Calculated properties

We ran HSE06 on PtBrCl in Cm, no. 8 and found that its computed E_g^dir is 2.78 eV.
When CsLuSe₂ in P6₃/mmc, no. 194 is calculated with HSEsol, the computed E_g^dir is 3.35 eV and the ρ is 6.40 g/cm3.
We ran PBE on RbCuO in R3̄c, no. 167 and found that its computed E_g^dir is 0.93 eV.
We ran HSE06 on HgSe₂ in C2/m, no. 12 and found that its computed E_g^dir is 1.06 eV.
When RbNaZrF₆ in Cmcm, no. 63 is calculated with HSE06, the computed E_g^dir is 9.09 eV.
When Cs₂BeMn₂Te₄ in P4₂/mcm, no. 132 is calculated with HSE06, the computed E_g^dir is 3.01 eV.
When NaAgS in P4₂22, no. 93 is calculated with HSE06, the computed E_g^dir is 2.86 eV.
We ran PBE on NaCuFeF₆ in C2/c, no. 15 and found that its computed E_g^dir is 0.46 eV.
We ran r²SCAN on KVCl₃ in P6₃/mmc, no. 194 and found that its computed E_g^dir is 2.61 eV.
We ran HSE06 on SrHfF₆ in Cmme, no. 67 and found that its computed E_g^dir is 9.65 eV, its ρ is 5.71 g/cm3 and its energy above the convex hull of competing phases is 14 meV atom⁻¹.
When BaSrS₄ in C2, no. 5 is calculated with HSE06, the computed E_g^dir is 2.61 eV.
We ran r2SCAN+rVV10 on LiMnSbTe₃ in Cm, no. 8 and found that its computed E_g^dir is 1.05 eV.
We ran r2SCAN+U on KV₂F₆ in P4/mmm, no. 123 and found that its computed E_g^dir is 0.22 eV.
When AgAuS in Cc, no. 9 is calculated with HSE06, the computed E_g^dir is 1.34 eV.
When CrMoF₆ in R3̄, no. 148 is calculated with PBE, the computed E_g^dir is 1.44 eV.
When SrI₂ in I4₁/amd, no. 141 is calculated with HSE06, the computed E_g^dir is 5.00 eV.
When Li2YBS4 in I-42m is calculated with HSE06, the computed E_g^dir is 2.43 eV.
When elpasolite Cs₂NaInCl₆ is calculated with HSEsol, the computed E_g^dir is 4.58 eV, the ρ is 3.55 g/cm3 and the energy above the convex hull of competing phases is -21 meV atom⁻¹. Experiment gives it an optical gap of 4.9 eV (powder, UV-vis absorption).
When Bi₂PtO₄ in C2/c, no. 15 is calculated with HSE06, the computed E_g^dir is 0.84 eV.
We ran HSE06 on NaSbF₆ in Fm3̄m, no. 225 and found that its computed E_g^dir is 7.78 eV, its ρ is 2.90 g/cm3 and its energy above the convex hull of competing phases is -210 meV atom⁻¹.
When ScSiTe₃ in R3̄, no. 148 is calculated with HSE06, the computed E_g^dir is 1.68 eV.
When Sr3AsCl3 in Pm-3m is calculated with HSE06, the computed E_g^dir is 2.42 eV.
When NaCrH₄ in P2₁/c, no. 14 is calculated with r²SCAN, the computed E_g^dir is 1.51 eV.
We ran HSE06 on Ir₄Se₃Br₆ in P1, no. 1 and found that its computed E_g^dir is 2.16 eV.